Simulation summary

Task: estimate the r2SCAN result for Ti₃Fe₂Zn (space group P4/mmm) (at 7.5 GPa).
Answer: length of lattice vector a 2.928 Å, unit cell dimension c 9.076 Å, density 6.842 g cm⁻³, mean nearest-neighbour distance 2.539 Å, d_min(Ti–first shell) 2.513 Å and distance from Ti to its farthest first-shell neighbor 2.928 Å

Task: estimate the r2SCAN result for Li2PtSn (space group F-43m) (remark: without LO-TO splitting).
Answer: maximum zone-center phonon frequency (no LO-TO splitting) 383 cm⁻¹

Q: What does HISS+SOC give for PdSiTe (space group F-43m)?
A: The theoretical bandgap energy is 0.00 eV.

Measurements on Ga0.5Al0.5N (alloy, P63mc) find an electron mobility of 33.6 cm²/(V s) (film, doped, 1.4e+18 carriers per cm³, 295 K, Hall mobility, van der Pauw Hall effect). Measurements on Ga0.5Al0.5N (alloy, wurtzite, P63mc) find a hole mobility of 2.7 cm²/(V s) (film, 2.2e+17 carriers per cm³, p-type, Mg-doped, on AlN/sapphire template).
Task: estimate the PBEsol on HSE06 bands with spin–orbit coupling result for ordered Ga₀.₅Al₀.₅N (space group R3̄m) (at 16 GPa).
Answer: electron mobility (directional average, 300 K) 637.0 cm² V⁻¹ s⁻¹, ab-plane electron mobility μ_e at room temperature 601.3 cm² V⁻¹ s⁻¹, electron mobility parallel to c at room temperature 708.2 cm² V⁻¹ s⁻¹, μ_h (300 K, directional average) 49.31 cm² V⁻¹ s⁻¹, μ_h,ab (300 K) 50.65 cm² V⁻¹ s⁻¹ and hole mobility along the c axis at room temperature 46.64 cm² V⁻¹ s⁻¹

Task: estimate the rVV10 result for cadmium sulphide (space group P3₂21).
Answer: maximum zone-centre phonon frequency ω_max of the modelled cell 281.6 cm⁻¹

Q: What does B3PW91 give for CeNI (space group P4/nmm)?
A: The theoretical bandgap energy is 2.56 eV.

Task: estimate the LDA+SOC result for Rh₇Pt (space group Fm3̄m) (remark: doubtful: it includes the strain energy of another functional's geometry).
Answer: formation energy from the elements 0.01 eV atom⁻¹

Task: estimate the PET-OMat-S (machine-learned potential) result for MgZr₂Pd₃ (space group P4/mmm).
Answer: atomic volume 18.0 Å³/atom

Q: What does optB88-vdW give for Ru₂Mo₃N₅ (space group P6̄m2)?
A: The density of electronic states g(E) within roughly 0.2 eV on either side of the Fermi level is 0.638 states/eV per atom.

Task: estimate the DSH result for MgGeSe₂ (space group P6₃mc) (with the lattice vectors of MgGeS₂).
Answer: theoretical bandgap energy 1.56 eV

Q: What does PET-OMat-S (machine-learned potential) give for Ti₄PtLi (space group P4/mmm)?
A: The C44 is 49.28 GPa, the polycrystalline Poisson's ratio ν (Hill average) is 0.301, the longitudinal acoustic velocity (polycrystalline average) is 4.007 km s⁻¹, the transverse elastic wave velocity in the polycrystal is 2.138 km s⁻¹ and the Debye characteristic temperature from elastic data is 276.9 K.

Task: estimate the PET-OMat-S (machine-learned potential) result for Ti₃Pt₃GeSi₂ (space group Imm2).
Answer: bulk modulus 159 GPa

Q: What does M06-SX give for GdMoN3 (space group Cmcm)?
A: The magnetic moment is 1.40 μB per atom.

Task: estimate the WC result for TaWCN (space group P-6m2).
Answer: formation energy from the elements -0.64 eV atom⁻¹

Q: What does r2SCAN give for alpha-cristobalite GeO2 (space group P41212) (+2% biaxial strain in the (110) plane)?
A: The ε_zz (z normal to the (110) plane) is -1.071 %.

In the lab, unstrained Mg3BN3 (P63/mmc) shows a volume of 12.46 Å³/atom (diffraction).
Task: estimate the rVV10 result for low-pressure magnesium boron nitride ((0001) biaxial strain, ε = +0.75%).
Answer: atomic volume 12.8 Å³/atom

Task: estimate the HSE06+D3(BJ) result for ordered Al₀.₅In₀.₂₅Ga₀.₂₅Te₀.₅Se₀.₂₅S₀.₂₅ (space group Cm).
Answer: formation energy from the elements -0.57 eV atom⁻¹

Task: estimate the HLE17 result for Mg₃CdHg₂Te₆ (space group C2/m).
Answer: electron band mass 0.16 mₑ

Q: What does HSE06 give for BaLaCu₂Sb₂ (space group P3̄m1)?
A: The theoretical bandgap energy is 0.00 eV.

Task: estimate the SOGGA11-X result for GaBAs₂ (space group R3m) ((101̄0) biaxial strain, ε = +1%).
Answer: theoretical bandgap energy 2.63 eV

Task: estimate the HSE06 result for SrNb₂Au₂ (space group I4/mmm).
Answer: formation energy from the elements 0.04 eV atom⁻¹

Q: What does WC give for Au₄Sc (space group I4/m)?
A: The density of electronic states g(E) within roughly 0.2 eV on either side of the Fermi level is 0.278 states/eV per atom.

Q: What does PET-OMAD-S (machine-learned potential) give for ordered Zr₂Al₀.₅Ga₀.₅ (space group I422)?
A: The bulk modulus is 92 GPa.

When unstrained BeO (bromellite, P63mc) is measured, the highest zone-centre phonon is 1097 cm⁻¹ (Raman).
Task: estimate the PBEsol result for BeO (space group P42/mnm) (+4.5% biaxial strain in the (110) plane) (remark: without LO-TO splitting).
Answer: maximum zone-center phonon frequency (no LO-TO splitting) 909 cm⁻¹